Simulation summary

G0W0+BSE run on Cs₂TlGaCl₆ (Fm-3m, No. 225) finished: exciton binding energy (lowest direct state) = 0.816 eV, EX (lowest bright state) = 4.545 eV, n at 589 nm including e–h interaction = 1.879
G0W0+BSE run on MgH₄O₂Br₂ (C2/m, No. 12) finished: exciton binding energy (lowest direct state) = 0.755 eV, EX (lowest bright state) = 6.911 eV, n at 589 nm including e–h interaction = 1.671
G0W0+BSE run on scheelite-type ScVO₄ (I4₁/a, No. 88), biaxially strained by +1.5% in the (001) plane, cell otherwise fixed finished: exciton binding energy (lowest direct state) = 0.806 eV, EX (lowest bright state) = 3.508 eV, n at 589 nm including e–h interaction = 2.410
HSE06+BSE run on ZnHfO₃ (R-3, No. 148) finished: exciton binding energy (lowest direct state) = 0.573 eV, EX (lowest bright state) = 5.488 eV, n at 589 nm including e–h interaction = 2.090
HSE06+BSE run on BeHF (I2₁2₁2₁, No. 24) finished: exciton binding energy (lowest direct state) = 1.688 eV, EX (lowest bright state) = 6.155 eV, n at 589 nm including e–h interaction = 1.582
HSE06+BSE run on SrMgS₂O₈ (R-3, No. 148), biaxial ε∥ = +3%, (0001) plane finished: exciton binding energy (lowest direct state) = 1.152 eV, n at 589 nm including e–h interaction = 1.689
HSE06+BSE run on SrZn₂F₆ (C2/m, No. 12), biaxial ε∥ = -2.4%, (001) plane finished: exciton binding energy (lowest direct state) = 1.798 eV, EX (lowest bright state) = 5.843 eV, n at 589 nm including e–h interaction = 1.527
HSE06+BSE run on LaHF₂ (R3m, No. 160) (remark: doubtful) finished: exciton binding energy (lowest direct state) = 1.495 eV, EX (lowest bright state) = 4.689 eV, n at 589 nm including e–h interaction = 1.909
HSE06+BSE run on Sr₂Ag₂AsPO₈ (Amm2, No. 38), uniaxial strain ε = -2% along [010] finished: exciton binding energy (lowest direct state) = 0.859 eV, n at 589 nm including e–h interaction = 1.870
HSE06+BSE run on InAlCl₆ (C2, No. 5), biaxial ε∥ = +0.5%, (001) plane finished: exciton binding energy (lowest direct state) = 1.315 eV, EX (lowest bright state) = 4.234 eV, n at 589 nm including e–h interaction = 1.941
HSE06+BSE run on RbClF₂ (C2/m, No. 12), constrained to the CsClF₂ lattice finished: exciton binding energy (lowest direct state) = 5.172 eV
HSE06+BSE run on AlB₂N₃ (Cm, No. 8), P = 2.5 GPa finished: exciton binding energy (lowest direct state) = 0.369 eV, EX (lowest bright state) = 4.224 eV, n at 589 nm including e–h interaction = 2.304
HSE06+BSE run on SrSnF₆ (P312, No. 149), sheared by +1.8% between the [11-20] and [1-100] axes finished: exciton binding energy (lowest direct state) = 2.877 eV, EX (lowest bright state) = 5.577 eV, n at 589 nm including e–h interaction = 1.483
HSE06+BSE run on Cs2PbSe2O8 (R-3m), on the lattice of Rb2PbSe2O8 finished: exciton binding energy (lowest direct state) = 1.375 eV, EX (lowest bright state) = 4.357 eV, n at 589 nm including e–h interaction = 1.978
HSE06+BSE run on anticotunnite Li₂O, uniaxial strain ε = +0.5% along [010] finished: exciton binding energy (lowest direct state) = 0.944 eV, EX (lowest bright state) = 6.515 eV, n at 589 nm including e–h interaction = 1.810; vs experimental value: unstrained Li2O (Fm-3m): refractive index = 1.644 (at 589 nm, handbook value)
HSE06+BSE run on Zr₃GeO₈ (I-42m, No. 121), sheared by +2.25% between the [001] and [110] axes finished: exciton binding energy (lowest direct state) = 0.562 eV, EX (lowest bright state) = 5.493 eV, n at 589 nm including e–h interaction = 2.236